First-principles data

* aluminum protactinium tantalum nitride (AlPa<sub>2</sub>TaN<sub>6</sub>) [P2<sub>1</sub>/c]: HSE06 calculated E<sub>g</sub> (direct) 1.69 eV
* N1 O4 Tl1 [Aem2]: HSE06 calculated E<sub>g</sub> (direct) 1.47 eV, calculated E<sub>g</sub>^SOC 1.37 eV
* Ge1 P4 Si1 Zn2 [I-4]: HSE06 calculated E<sub>g</sub> (direct) 2.07 eV, calculated E<sub>g</sub>^SOC 1.87 eV
* rubidium gallium hydride (RbGaH<sub>3</sub>) [P-1]: HSE06 calculated E<sub>g</sub> (direct) 4.32 eV
* gallium titanium fluoride (GaTiF<sub>6</sub>) [P-1]: HSE06 calculated E<sub>g</sub> (direct) 3.41 eV, calculated E<sub>g</sub>^SOC 3.38 eV, density ρ 3.54 g/cm³, formation energy ΔE<sub>cp</sub> relative to the most competing phases 2 meV per atom
* potassium copper vanadium oxide (K<sub>2</sub>CuV<sub>2</sub>O<sub>8</sub>) [P2<sub>1</sub>]: r2SCANh calculated E<sub>g</sub> (direct) 2.48 eV, density ρ 3.07 g/cm³, formation energy ΔE<sub>cp</sub> relative to the most competing phases 144 meV per atom
* RbZr2N3 [P-3m1]: r2SCANh calculated E<sub>g</sub> (direct) 3.11 eV, calculated E<sub>g</sub>^SOC 2.48 eV, density ρ 5.81 g/cm³, formation energy ΔE<sub>cp</sub> relative to the most competing phases -77 meV per atom
* C6 O11 S1 [P2<sub>1</sub>]: HSE06 calculated E<sub>g</sub> (direct) 6.39 eV
* Ga2V4O9 [P-3c1]: HSE06 calculated E<sub>g</sub> (direct) 2.43 eV
* magnesium hafnium oxide (Mg<sub>2</sub>Hf<sub>5</sub>O<sub>12</sub>) [P1]: HSE06 calculated E<sub>g</sub> (direct) 6.15 eV
* silver cadmium aluminum oxide (AgCd<sub>2</sub>AlO<sub>4</sub>) [I-42m]: HSE06 calculated E<sub>g</sub> (direct) 1.78 eV, calculated E<sub>g</sub>^SOC 1.34 eV
* LiZn2AlS4 [Pc]: HSE06 calculated E<sub>g</sub> (direct) 4.19 eV
* lithium magnesium molybdenum oxide (Li<sub>2</sub>Mg<sub>2</sub>Mo<sub>3</sub>O<sub>8</sub>) [Cm]: PBEsol calculated E<sub>g</sub> (direct) 0.50 eV, calculated E<sub>g</sub>^SOC 0.46 eV
* As2 Ca1 Fe4 O24 S4 [Fddd]: HSE06 calculated E<sub>g</sub> (direct) 3.20 eV, calculated E<sub>g</sub>^SOC 3.18 eV
* tungsten iron silicide (WFeSi) [F-43m]: HSE06 calculated E<sub>g</sub> (direct) 1.44 eV, calculated E<sub>g</sub>^SOC 0.58 eV
* lead(IV) oxide (PbO<sub>2</sub>) [Pnnm]: HSE06 calculated E<sub>g</sub> (direct) 0.27 eV, calculated E<sub>g</sub>^SOC 0.08 eV [measured: PbO2 (β, P42/mnm): optical gap = 1.7 eV]
* C2 Cl1 Sc3 [P-3m1]: HSE06 calculated E<sub>g</sub> (direct) 1.29 eV
* lutetium copper antimonide (Lu<sub>3</sub>Cu<sub>3</sub>Sb<sub>4</sub>) [I-43d]: HSE06 calculated E<sub>g</sub> (direct) 0.79 eV, calculated E<sub>g</sub>^SOC 0.59 eV
* cadmium tantalum oxide (Cd<sub>4</sub>Ta<sub>2</sub>O<sub>9</sub>) [P2<sub>1</sub>/c]: HSE06 calculated E<sub>g</sub> (direct) 3.88 eV, calculated E<sub>g</sub>^SOC 3.81 eV
* Rb3Mg3CH3Br8 [Pnma]: HSE06 calculated E<sub>g</sub> (direct) 4.72 eV, calculated E<sub>g</sub>^SOC 4.71 eV
* O8 S2 Si1 [Pnnm]: HSE06 calculated E<sub>g</sub> (direct) 6.34 eV, density ρ 3.08 g/cm³, formation energy ΔE<sub>cp</sub> relative to the most competing phases 43 meV per atom
* copper zinc scandium telluride (Cu<sub>3</sub>ZnScTe<sub>4</sub>) [P-43m]: HSE06 calculated E<sub>g</sub> (direct) 2.13 eV
* strontium niobium selenide (SrNb<sub>2</sub>Se<sub>4</sub>) [P2<sub>1</sub>2<sub>1</sub>2<sub>1</sub>]: HSE06 calculated E<sub>g</sub> (direct) 1.22 eV, calculated E<sub>g</sub>^SOC 1.10 eV
* Ba1 Cu1 Ga1 K2 Si3 [Pmn2<sub>1</sub>]: r2SCANh calculated E<sub>g</sub> (direct) 0.86 eV, calculated E<sub>g</sub>^SOC 0.83 eV, density ρ 3.17 g/cm³, formation energy ΔE<sub>cp</sub> relative to the most competing phases 56 meV per atom
* NbS2I2 [C2/m]: HSE06 calculated E<sub>g</sub> (direct) 2.34 eV
* Cd5 Cl1 H1 S5 [Pmn2<sub>1</sub>]: HSE06+D3 calculated E<sub>g</sub> (direct) 2.42 eV, calculated E<sub>g</sub>^SOC 2.40 eV, density ρ 4.65 g/cm³, formation energy ΔE<sub>cp</sub> relative to the most competing phases 20 meV per atom
* β-tantalum oxynitride [P2<sub>1</sub>/c]: HSE06 calculated E<sub>g</sub> (direct) 3.38 eV [measured: smallest direct gap = 2.67 eV (powder, optical)]
* H2 O6 S1 Ti1 [P2<sub>1</sub>/c]: HSE06 calculated E<sub>g</sub> (direct) 4.76 eV
* H1 Sc1 Se1 [P-6m2]: PBEsol calculated E<sub>g</sub> (direct) 0.64 eV
* Li2CaSiO4 [I-42m]: r2SCAN calculated E<sub>g</sub> (direct) 6.74 eV
* Pb2MgSe3 [P-3m1]: HSE06 calculated E<sub>g</sub> (direct) 1.04 eV, calculated E<sub>g</sub>^SOC 0.46 eV
* F8 Ga4 H3 O4 Rb1 [P1]: HSE06 calculated E<sub>g</sub> (direct) 4.93 eV, calculated E<sub>g</sub>^SOC 4.83 eV